[GGA-PBEsol] CuPdLaCa (space group Pm, No. 6): electronic DOS in a window of about ±0.4 eV centered on the Fermi energy = 0.678 states/eV per atom, G_VRH = 21.15 GPa, polycrystalline Young's modulus (Hill) = 56.34 GPa, VRH Poisson's ratio = 0.332, longitudinal wave velocity of the polycrystalline aggregate = 3.695 km s⁻¹, transverse sound velocity vt of the polycrystalline aggregate = 1.855 km s⁻¹
[GGA-PBEsol] GaCsSe2 (space group C2/c, No. 15), point defect Cl_Se, substitution level 1/16: substitution energy E_sub = 0.3 eV
[HSE06 hybrid DFT] AuVNb2 (space group P4/mmm, No. 123), point defect Ta_Nb, 25% Ta substitution: electronic DOS in a window of about ±0.4 eV centered on the Fermi energy = 0.699 states/eV per atom
[GGA-PBEsol] InCu2Se2S (space group Cc, No. 9), point defect V_Se⁰ (next to 3 Cu and 1 In), 36 atoms per supercell, pure elements as reference: E_f = 1.9 eV
[vdW-DF2] Rb2NiCl5 (space group I4mm), (100) surface, 14.1 Å film: IP = 6.7 eV
[vdW-DF3-opt1] 1T-TaS2: electronic DOS in a window of about ±0.4 eV centered on the Fermi energy = 0.447 states/eV per atom
[r2SCAN meta-GGA] AlZn2Sc2 (space group P4/mbm, No. 127), (100) surface, 13.4 Å thick film: electronic DOS in a window of about ±0.2 eV centered on the Fermi energy = 0.707 states/eV per atom
[r2SCAN meta-GGA] Cs2RbI3 (space group Immm), (100) surface, 8.0 Å film: surface energy per unit area = 0.2 J/m²
[HSE06 hybrid DFT] MnLa2MgO6 (space group R-3, No. 148): volume = 12 A^3/atom
[HSE06 hybrid DFT] Cu2AgPS4 (space group Pmn2_1, No. 31), point defect Ti_P, substitution level 1/4 (remark: doubtful: it includes the strain energy of another functional's geometry): substitution energy E_sub = -1.8 eV
[DFT-LDA] CdCsAs, thin (100)-oriented layer, approximately 9 Å thick, indexed in the ordered unit cell, with Sb on the outermost As sites: electron affinity (EA) = 2.6 eV
[GGA-PBEsol] BaLaAgS3 (space group P21/m), (010) surface, 4.2 Å film: IP = 4.3 eV
[GGA-PBEsol] Pd (space group Fm-3m, No. 225), (111) surface, 8.9 Å thick film: surface energy per unit area = 1.7 J/m² [expt.: Pd (fcc, Fm-3m): mean surface energy 2.1 J/m²]
[r2SCAN meta-GGA] LaYAgAl (space group P4mm): unit-cell parameter a = 3.626 Å, c lattice constant = 7.794 Å, density = 5.878 g/cm³, average nearest-neighbor distance = 3.135 Å, min. internuclear distance = 3.055 Å
[HSEsol] Ni3Pd2GeSi3 (space group Amm2, No. 38): electronic DOS in a window of about ±0.2 eV centered on the Fermi energy = 0.249 states/eV per atom
[r2SCAN meta-GGA] CoY2Si2 (space group C2/m, No. 12): calculated energy gap = 0.0 eV
[r²SCAN+rVV10] Rh2CaGe2 (space group I4/mmm, No. 139): electronic DOS in a window of about ±0.2 eV centered on the Fermi energy = 0.289 states/eV per atom
[r2SCAN meta-GGA] GeSi8C (space group Imm2), neutral Si vacancy (site 2 of 8), 50-atom cell: electronic DOS in a window of about ±0.4 eV centered on the Fermi energy = 0.043 states/eV per atom
[r²SCAN+SOC] W5Mo7 (space group P2/m): electronic DOS in a window of about ±0.4 eV centered on the Fermi energy = 0.520 states/eV per atom
[TM] Al3Ga8 (space group C2/m, No. 12), (100) surface, 8.5 Å thick film: calculated energy gap = 0.0 eV
[r2SCAN meta-GGA] BeRbI3 (space group C2/m, No. 12), point defect Te_I (3-fold site), substitution level 1/18: substitution energy E_sub = 1.7 eV
[r2SCAN meta-GGA] MoTiSi4 (space group C2/m, No. 12): ΔEf = -0.3 eV per atom
[r²SCAN+rVV10] PtSnTaS6 (space group Cm, No. 8): mean layer spacing = 5.697 Å
[GGA-PBEsol] HgCd2SeTe2 (space group Cmc2_1, No. 36), (010) surface, 11.7 Å thick film: IP = 5.3 eV
[HSE06 hybrid DFT] Pt4Ta4SiGe3 (space group Pm, No. 6): calculated energy gap = 0.0 eV
[SOGGA] Zn3Mg3S4Te2 (space group P3m1, No. 156), point defect Se_S (site 2 of 4), substitution level 1/12 (remark: doubtful): substitution energy E_sub = 0.1 eV
[HISS] scheelite-type MoCaO4 (space group I4_1/a, No. 88), (101) surface, 4.7 Å thick film: calculated energy gap = 6.8 eV [expt.: bulk MoCaO4 (I41/a): band gap 3.87 eV (powder, optical band gap)]
[optB88-vdW] Pd3AuBi2Sb6 (space group R-3), neutral Bi vacancy, 48-atom cell: electronic DOS in a window of about ±0.4 eV centered on the Fermi energy = 0.423 states/eV per atom
[r²SCAN+D3(BJ)-ATM] Zr4AlN2 (space group Cmcm), neutral O interstitial, 28-atom cell: electronic DOS in a window of about ±0.4 eV centered on the Fermi energy = 0.362 states/eV per atom
[HSE06 hybrid DFT] SnZn4GeO8 (space group C2/m, No. 12): calculated maximum gap around the Fermi energy = 2.977 eV, calculated ε(lowest unoccupied) − ε(highest occupied) = 2.977 eV
[r²SCAN-L] NbTiCAs (space group P-6m2, No. 187): electronic DOS in a window of about ±0.4 eV centered on the Fermi energy = 0.339 states/eV per atom
[TM] Au2Sr3BaO (space group Immm, No. 71) (remark: doubtful: it includes the strain energy of another functional's geometry): ΔH_mix relative to Ba4Au2O (I4/mmm) and Sr4Au2O (I4/mmm) = 40.71 meV per atom